{"compound": "thorium oxysulfide", "space_group": "P4/nmm", "system": "r²SCAN-relaxed geometry", "observed": "band gap = 2.22 eV (single crystal, single-crystal optical absorption)", "method": "HISS", "calculated minimum vertical gap between the valence and conduction bands [eV]": 2.52}
{"compound": "1T-tin disulfide", "observed": "smallest direct gap = 2.88 eV (CdI2 type (C6), direct transition, optical absorption)", "method": "HSE06, corrected for spin-orbit coupling", "calculated minimum vertical gap between the valence and conduction bands [eV]": 2.78}